DFT results

Cr₂Nb (space group P6₃/mmc, no. 194) / DFT-r2SCAN / energy of formation 0.2 eV per atom [experiment: Cr2Nb (Fd-3m): formation enthalpy = -8.701 kJ/mol (drop solution calorimetry)]
Cr₃TlO₈ (space group P3̄, no. 147) / r2SCAN+U shifted to the HSE06 gap / onset of direct absorption at 1 per μm 3.17 eV / calculated onset above band gap 0.12 eV / onset of direct absorption at 10 per μm 3.23 eV / direct absorption at 589 nm 0.00 per μm / efficiency of an ideal solar cell 0.5 μm thick by direct absorption 2.9 %
C15H20N4 (space group C2/m) / r2SCAN+rVV10 / energy above hull 217 meV/atom / cohesive energy 4.65 eV/atom / density 1.48 g/cm³
TlGdZnS3 (space group Cmcm) / r2SCAN+rVV10 / volume 24 Å³ per atom